First-principles data

trigonal ordered MgS₀.₅Te₀.₅ in #156, biaxially strained by -1.2% in the (11-20) plane
functional: PBEsol0
calculated energy gap: 2.91 eV

hexagonal-diamond Ge in P63/mmc
functional: GFN1-xTB (tight binding)
wavenumber of the lowest-lying optical phonon at the Brillouin zone centre (negative if imaginary): 49.33 cm-1

trigonal Se in P3121
functional: DFT-PBE
elastic stiffness coefficient c33: 70.96 GPa
elastic stiffness coefficient c44: 12.15 GPa
VRH Poisson's ratio: 0.224
measured: C33 74.1 GPa, C44 18.3 GPa (at room temperature, on a single crystal), Poisson's ratio 0.27 (trigonal, isotropic value calculated from elastic data)

orthorhombic WReO₆ in #51, uniaxial strain ε = +3% along [100]
functional: DFT-PBEsol
a-axis lattice constant: 5.493 Å
unit-cell edge length b: 3.770 Å
c-axis length: 10.46 Å
D_calc: 7.144 g cm⁻³
average nearest-neighbor distance: 1.883 Å
shortest W nearest-neighbour distance: 1.885 Å

tetragonal SrZnNF in #129
functional: SevenNet-0+D3(BJ) (machine-learned potential)
enthalpy of formation: -1.64 eV per atom

rhombohedral PbHgSeTe in #160
functional: PBE+D3(BJ)
V/N: 35.3 Å³ per atom

monoclinic PtSSe in #11
functional: DFT (LDA)
V/N: 18.2 Å³ per atom

orthorhombic ordered W₀.₂₅Mo₀.₇₅S₂ in #25
functional: optB86b-vdW
remark: doubtful: it includes the strain energy of another functional's geometry
enthalpy of formation: -1.04 eV per atom

trigonal Cd₂Hg₃ZnTe₆ in #156, P3m1 site ordering, fraction of unlike pairs = 40%
functional: Stillinger-Weber (force field)
energy per atom referenced to the P3m1-ordered phase with 20% unlike pairs: 0.021 meV atom⁻¹

Cr2OSI2 in Pmm2, at 1 GPa
functional: r2SCAN+rVV10
longest Cr–X distance (X = first-shell neighbor): 2.319 Å
ΔV/V0: -3.044 %

HfC in P-6m2
functional: DFT (LDA)
remark: doubtful: it includes the strain energy of another functional's geometry
E − E_rocksalt: 789.6 meV atom⁻¹

Ti3NbCo12 in Cmmm, -1.5% biaxial strain in the (010) plane
functional: DFT-PBEsol
calculated energy gap: 0.00 eV

orthorhombic ScB₇P₈ in #44
functional: PBE+D3(BJ)
V/N: 14.2 Å³ per atom

tetragonal BaSnZr₂O₆ in #121
functional: DFT-PBEsol
enthalpy of formation: -2.90 eV per atom

monoclinic Ni₃Sn₂Sb₂ in #12
functional: DFT-r2SCAN
average DOS within approximately ±0.2 eV of the Fermi level: 0.389 states/eV per atom

hexagonal NbWAl in #187
functional: DFT-PBE
wavenumber of the lowest-lying optical phonon at the Brillouin zone centre (negative if imaginary): -215.3 cm-1

trigonal PbSiGe₂ in #156
functional: WC
average DOS within approximately ±0.4 eV of the Fermi level: 0.163 states/eV per atom

Nb2Ti2CN3 in Cmmm
functional: PET-MAD-S 1.6 (machine-learned potential)
remark: without LO-TO splitting
highest phonon wavenumber at q = 0 (without LO–TO splitting): 726 cm-1

indium(II) telluride (InTe), two-dimensional (2D) nanosheet, isotropic in-plane strain of +1%
functional: DFT-HSE06
CBM depth below vacuum: 3.98 eV

CdTiCl₆, two-dimensional (2D) nanosheet, isotropic in-plane strain of +2.4%
functional: DFT-PBEsol
wavenumber of the lowest-lying optical phonon at the Brillouin zone centre (negative if imaginary): 39.28 cm-1

CsCl-type LiHg
functional: PET-OMat-S (machine-learned potential)
remark: without LO-TO splitting
highest phonon wavenumber at q = 0 (without LO–TO splitting): 244 cm-1

defect chalcopyrite HgAl₂Te₄
functional: MACE-MPA-0+D3(BJ) (machine-learned potential)
enthalpy of formation: -0.32 eV per atom

MgCdZn2O4 in Pm, +0.8% biaxial strain in the (001) plane
functional: DFT-PBE
directionally averaged hole effective mass (harmonic mean): 0.534 m0
strain energy: 0.812 meV atom⁻¹
direction-averaged in-plane stress σip (positive for tension): 1.230 GPa

cubic MnZnNi₄O₈ in #216
functional: PBE+U
maximum spin magnetic moment on a single atom: 4.070 μB

cubic Mg₃Pd₃As₄ in #215, uniaxial strain ∥ [111]: +1.6%, transverse dimensions constant
functional: DFT-PBE
calculated energy gap: 0.00 eV

monoclinic Hf₃CN₂ in #11, biaxially strained by -2% in the (001) plane
functional: DFT-PBEsol
average DOS within approximately ±0.4 eV of the Fermi level: 0.251 states/eV per atom
strain energy: 16.12 meV atom⁻¹
direction-averaged in-plane stress σip (positive for tension): -11.26 GPa

trigonal elemental sulfur (S) in #154, biaxially strained by -0.75% in the (0001) plane
functional: PET-OMAD-S+D3(BJ) (machine-learned potential)
V/N: 20.5 Å³ per atom
measured: unstrained S (Fddd): volume 25.76 Å³/atom (298 K, diffraction)

orthorhombic Sr₄ZrHf₃O₁₂ in #47, P = 2 GPa
functional: DFT-PBEsol
remark: doubtful
directionally averaged hole effective mass (harmonic mean): 1.206 m0

BaMn2As2 in I4/mmm, +3% biaxial strain in the (110) plane, other dimensions held
functional: DFT-PBEsol
magnetic moment per atom: 0.00 Bohr magnetons per atom

tungsten(IV) sulfide (WS₂), two-dimensional (2D) nanosheet, +0.5% uniaxial strain along the shortest lattice vector
functional: DFT-r2SCAN
average nearest-neighbor distance: 2.408 Å
thickness excluding van der Waals radii: 3.114 Å
shortest W nearest-neighbour distance: 2.408 Å
longest W–X distance (X = first-shell neighbor): 2.412 Å
in-plane lateral strain: -0.117 %

Ti3S2Se4 in P-3m1
functional: PET-OMAD-S (machine-learned potential)
remark: doubtful: it includes the strain energy of another functional's geometry
enthalpy of formation: -1.22 eV per atom

tetragonal SrCaCo₂O₄ in #139
functional: SevenNet-0 (machine-learned potential)
remark: without LO-TO splitting
highest phonon wavenumber at q = 0 (without LO–TO splitting): 399 cm-1